Calculated properties

At the GGA-PBEsol level, Ti5N6 (space group No. 67) shows a mass density of 4.93 g/cm³, an energy relative to competing phases of 76 meV per atom and an electronic DOS g(EF) of 0.22 per eV per atom. At the r²SCAN level, V13S24 (space group No. 148) shows a net magnetic moment μ of 0.5 Bohr magnetons per atom. According to r2SCAN+D4, Rh2Bi3I2 (space group No. 166) has an E_form of -0.1 eV per atom. At the HSE level, HgZn3Te4 (space group No. 215) shows a calculated direct band gap of 1.60 eV. According to HSE, Ba3SrIn2Ta2O12 (space group Pn-3m) has a calculated energy gap of 5.9 eV. According to HSE, Al2SnS4 (space group Fddd) has a calculated energy gap of 2.7 eV. According to r2SCAN+U, Li2BaMg6Ti6O20 (space group No. 148) has a compression modulus of 129 GPa. According to HSE, BPH (space group No. 160) has a calculated energy gap of 2.8 eV. According to an estimate of Ce³⁺'s light (PBEsol ΔSCF and a learned potential's force constants), Ba4SrH4(CN2)3 (space group No. 166) has an estimated Stokes shift of the Ce³⁺ emission of 0.33 eV and an estimated spectral width of each of the two luminescence bands of trivalent cerium at 300 K of 234 meV. At the r²SCAN level, the (11-20) surface of LuAu7Sc6O14 (space group P63/m) shows an ionization energy of 5.0 eV. According to r²SCAN, KCu5S3 (space group Cmcm) has a mean atomic volume of 18 A^3/atom. According to HSE, ZnSnP2 (space group No. 112) has a calculated direct band gap of 1.44 eV and a calculated SOC-corrected band gap of 1.28 eV. Experiment gives ZnSnP2 (I-42d) a band gap of 1.45 eV (298 K) and a band gap of 1.66 eV.